Simulation summary

Ta5Mo3 (space group R32) by GGA-PBEsol -> average DOS within approximately ±0.2 eV of the Fermi level 1.065 states/eV per atom
Mn3Fe3Ni2 (space group P4mm) by LDA -> average DOS within approximately ±0.2 eV of the Fermi level 1.342 states/eV per atom, spin polarization P close to the Fermi level 9.75 %, maximum site-projected spin moment 1.768 μB
K2AgRuF6 (space group Fm-3m) by GGA-PBEsol -> average DOS within approximately ±0.2 eV of the Fermi level 0.761 states/eV per atom, spin polarization P close to the Fermi level -99.99 %, maximum site-projected spin moment 0.824 μB
ordered Ga1.5Al0.5O3 (space group Cm), +1.5% axial strain in the [001] direction by LDA -> calculated energy band gap 2.60 eV [experiment: Ga1.5Al0.5O3 (alloy, monoclinic beta, C2/m): band gap = 5.15 eV (film, XPS energy loss onset)]
ordered FeS0.5Te0.5 (space group P-6m2) by GGA-PBE -> magnetic moment 1.13 μB/atom
AlB3N2As2 (space group R3m) by GGA-PBEsol -> formation enthalpy -0.26 eV atom⁻¹
PbSi5C5Sn (space group P3m1), (0001) plane strained biaxially by +1.6% by rev-vdW-DF2 -> average DOS within approximately ±0.4 eV of the Fermi level 0.139 states/eV per atom, E(ε) − E(0) 9.129 meV atom⁻¹, mean biaxial stress (tension positive) 6.511 GPa
beta-Si3N4 (space group P63/m) by GGA-PBEsol (remark: doubtful: it includes the strain energy of another functional's geometry) -> formation enthalpy -1.25 eV atom⁻¹ [experiment: formation enthalpy = -828 kJ/mol, or -1.226 eV/atom (powder, 298.15 K, fluorine combustion calorimetry)]